Calculated properties

monoclinic Pt7MgSb2P2 (space group C2/m, no. 12), tin dopant on an antimony site (Sn(Sb)), 1 in 8 | r²SCAN | lattice constant a: 5.483 Å | lattice constant b: 5.481 Å | lattice constant c: 14.82 Å | mean distance from the doped site to its 5 nearest neighbours: 2.764 Å | change in volume per atom: 0.010 %
orthorhombic WHfSi (space group Pnma, no. 62), gold dopant on a hafnium site (Au(Hf)), 1 in 8 | r²SCAN | lattice constant a: 6.932 Å | lattice constant b: 3.472 Å | lattice constant c: 8.194 Å | mean distance from the doped site to its 9 nearest neighbours: 2.853 Å | change in volume per atom: -0.034 %
orthorhombic NiIrGe2 (space group Pmc21, no. 26) | r²SCAN | lattice constant a: 3.527 Å | lattice constant b: 6.022 Å | lattice constant c: 5.453 Å | density: 11.36 g/cm³ | mean distance to the nearest neighbour: 2.390 Å | shortest distance between two atoms: 2.359 Å
beta-magnesium orthosilicate, bismuth dopant on a magnesium site (Bi(Mg)) (site 1 of 3), 1 in 8 | r²SCAN | lattice constant a: 5.766 Å | lattice constant b: 11.62 Å | lattice constant c: 8.954 Å | mean distance from the doped site to its 6 nearest neighbours: 2.412 Å | change in volume per atom: 11.14 %
CuAl2O4 (space group Fddd), Ni substituting for Cu, 1 in 4 | PBEsol | lattice constant a: 8.067 Å | lattice constant b: 8.067 Å | lattice constant c: 8.097 Å | mean distance from the doped site to its 4 nearest neighbours: 1.911 Å | change in volume per atom: -0.092 %
La2Cu4P3 (space group I-4m2) | r²SCAN | lattice constant a: 4.044 Å | lattice constant c: 19.64 Å | density: 6.462 g/cm³ | mean distance to the nearest neighbour: 2.509 Å | mean distance from P to its 4 nearest neighbours: 2.416 Å
rhombohedral SnGe2Si3N8 (space group R3m, no. 160) | r²SCAN | lattice constant a: 5.731 Å | lattice constant c: 14.15 Å
orthorhombic NiCo10Fe (space group Pmm2, no. 25) | PBEsol | lattice constant a: 2.456 Å | lattice constant b: 11.98 Å | lattice constant c: 4.254 Å | density: 9.336 g/cm³ | mean distance to the nearest neighbour: 2.435 Å | mean distance from Fe to its 12 nearest neighbours: 2.465 Å
monoclinic MnCa5Se6 (space group C2/m, no. 12), bromine dopant on a selenium site (Br(Se)) (site 2 of 2), 1 in 18 | r²SCAN | lattice constant a: 7.169 Å | lattice constant b: 12.44 Å | lattice constant c: 7.165 Å | mean distance from the doped site to its 6 nearest neighbours: 3.071 Å | change in volume per atom: -0.013 %
tetragonal Pt3Fe (space group P4/mmm, no. 123), rhenium dopant on an iron site (Re(Fe)), 1 in 8 | PBEsol | lattice constant a: 3.870 Å | lattice constant c: 3.843 Å | mean distance from the doped site to its 12 nearest neighbours: 2.721 Å | change in volume per atom: 0.553 %
tetragonal AgScFr2Cl6 (space group I4/mmm, no. 139) | r²SCAN | lattice constant a: 7.452 Å | lattice constant c: 10.54 Å
C40 tungsten disilicide, tin dopant on a silicon site (Sn(Si)), 16.7% Sn | r²SCAN | lattice constant a: 4.721 Å | lattice constant c: 6.728 Å | mean distance from the doped site to its 10 nearest neighbours: 2.723 Å | change in volume per atom: 8.017 %
Ta3Cu (space group Pm-3n), Zr substituting for Ta, 1 in 24 | r²SCAN | lattice constant a: 5.111 Å | mean distance from the doped site to its 14 nearest neighbours: 3.006 Å | change in volume per atom: 0.755 %
triclinic SnCdSe2 (space group P-1, no. 2) | r²SCAN | lattice constant a: 4.144 Å | lattice constant b: 7.178 Å | lattice constant c: 10.91 Å
hexagonal Sn4Rh6La (space group P-6m2, no. 187) | r²SCAN | lattice constant a: 7.568 Å | lattice constant c: 4.091 Å
tetragonal tin disulfide (SnS2) (space group I41/amd, no. 141), lithium dopant on a tin site (Li(Sn)), 1 in 8 | r²SCAN | lattice constant a: 7.299 Å | lattice constant c: 10.65 Å | mean distance from the doped site to its 6 nearest neighbours: 2.658 Å | change in volume per atom: -0.257 %
Fe3Ga2 (space group R-3m) | PBEsol | lattice constant a: 4.040 Å | lattice constant c: 12.77 Å | density: 8.471 g/cm³ | mean distance to the nearest neighbour: 2.444 Å | shortest distance between two atoms: 2.414 Å
Ru4Co7Ni (space group P3m1) | r²SCAN | lattice constant a: 2.597 Å | lattice constant c: 24.39 Å
Rh2CoCu2Al5 (space group Amm2) | PBEsol | lattice constant a: 2.917 Å | lattice constant b: 4.170 Å | lattice constant c: 20.91 Å | density: 6.878 g/cm³ | mean distance to the nearest neighbour: 2.517 Å | shortest distance between two atoms: 2.446 Å
RuCo5Cu2 (space group P-6m2), Mn substituting for Co (site 2 of 3), 5% Mn | PBEsol | lattice constant a: 2.509 Å | lattice constant c: 16.41 Å | mean distance from the doped site to its 12 nearest neighbours: 2.497 Å | change in volume per atom: 0.425 %
ScAlO3 perovskite (space group Pnma) | HSE06 | lattice constant a: 5.212 Å | lattice constant b: 7.209 Å | lattice constant c: 4.923 Å; vs measured: a = 5.231, b = 7.2, c = 4.936 Å (293 K, diffraction, on the paper's own axes)
trigonal SnTiS2Se2 (space group P-3m1, no. 164) | r2SCAN+D3(BJ) | lattice constant a: 3.639 Å | lattice constant c: 11.90 Å
trigonal manganese ditelluride (MnTe2) (space group P-3m1, no. 164) | rVV10 | lattice constant a: 3.933 Å | lattice constant c: 6.029 Å | density: 6.375 g/cm³ | mean distance to the nearest neighbour: 2.732 Å | mean spacing of the layers: 6.029 Å; vs measured: MnTe2 (Pa-3): density = 6.15 g/cm³ (from lattice constant)
Ir3Co11 (space group P-6m2), Au substituting for Ir (site 1 of 2), 16.7% Au | PBEsol | lattice constant a: 2.574 Å | lattice constant c: 28.20 Å | mean distance from the doped site to its 12 nearest neighbours: 2.664 Å | change in volume per atom: 1.043 %
monoclinic ordered Ga0.875Al0.125P (space group Pm, no. 6) | r²SCAN | lattice constant a: 6.339 Å | lattice constant b: 7.696 Å | lattice constant c: 6.657 Å
cubic FeLaBa2O6 (space group Fm-3m, no. 225), potassium dopant on a barium site (K(Ba)), 1 in 8 | r²SCAN (remark: not the ground state) | lattice constant a: 8.389 Å | mean distance from the doped site to its 12 nearest neighbours: 3.035 Å | change in volume per atom: -0.095 %
rhombohedral Ru2La3 (space group R-3c, no. 167), potassium dopant on a lanthanum site (K(La)), 1 in 18 | r²SCAN | lattice constant a: 7.331 Å | lattice constant c: 18.57 Å | mean distance from the doped site to its 4 nearest neighbours: 3.392 Å | change in volume per atom: 0.872 %
tetragonal strontium titanate | HSE06 | lattice constant a: 5.504 Å | lattice constant c: 7.796 Å; vs measured: a = 5.511, c = 7.796 Å (diffraction)
monoclinic Ni3NbTi4Ge4 (space group Pm, no. 6), gold dopant on a nickel site (Au(Ni)) (3-fold site), 1 in 6 | r²SCAN | lattice constant a: 6.491 Å | lattice constant b: 3.681 Å | lattice constant c: 7.505 Å | mean distance from the doped site to its 3 nearest neighbours: 2.558 Å | change in volume per atom: 2.241 %
Mg3Y3Au2Al (space group P31m), Pb substituting for Mg, 1 in 9 | r²SCAN (remark: doubtful: the k-mesh, or the interpolation on it, may be too coarse) | lattice constant a: 7.860 Å | lattice constant c: 3.872 Å
tetragonal In9Au16Pd2 (space group I4mm, no. 107), close pair | r²SCAN | lattice constant a: 11.00 Å | lattice constant c: 8.477 Å | shortest distance between the two Pd atoms: 2.941 Å
cubic CmO2 (space group Fm-3m, no. 225), nitrogen dopant on an oxygen site (N(O)), 1 in 16 | PBEsol | lattice constant a: 5.355 Å | mean distance from the doped site to its 4 nearest neighbours: 2.317 Å | change in volume per atom: -0.153 %